compound, space group, measured, functional, remark, calculated band-gap energy [eV]
WMoSe4, P-6m2, "Mo0.5W0.5Se2 (monolayer, P63/mmc): optical gap 1.57 eV (monolayer, 300 K, photoluminescence)", GW (G₀W₀@PBE), doubtful: the result may have an error that comes from the set-up or the analysis, 0.8